compound	symmetry	method	result	measured
alpha-copper gallium oxide	-	HSE06	V/N 11.0 Å^3/atom	volume = 11.32 Å³/atom (diffraction)
As2 Se1 Zn4	No. 122	r2SCAN+rVV10	density 4.71 g/cm^3; decomposition energy ΔE<sub>d</sub> (compound minus competing phases) 120 meV per atom; cohesive energy E<sub>c</sub> 2.47 eV/atom	-
cubic silver orthophosphate (110)	-	r2SCAN	surface energy 0.46 J/m^2	-
lanthanum niobate (LaNbO<sub>4</sub>)	No. 13	r2SCAN+rVV10	enthalpy of formation -3.46 eV/atom	-
Ge2 O4 Ti1	No. 135	r2SCAN	enthalpy of formation -2.12 eV/atom	-
Mg14 Sb9	No. 166	r2SCAN+rVV10	calculated E<sub>g</sub> 0.18 eV	-
S20 Zn21	No. 8	r2SCAN	V/N 19.5 Å^3/atom	-
ordered Cd<sub>0.5</sub>Zn<sub>0.5</sub>As<sub>2</sub> (110)	No. 14	r2SCAN	surface energy 0.40 J/m^2	-
rhodium vanadate (RhVO<sub>4</sub>)	No. 12	r2SCAN+U	enthalpy of formation -1.76 eV/atom	-
Na2Lu4Si9ON16	Cm	r2SCAN	shear modulus G 102 GPa; Young's modulus 259 GPa	-
As2 Mg4 O1 (101)	No. 139	r2SCAN+rVV10	surface energy 0.98 J/m^2	-
Co2 Mn1 Re1	No. 63	r2SCAN	enthalpy of formation -0.04 eV/atom	-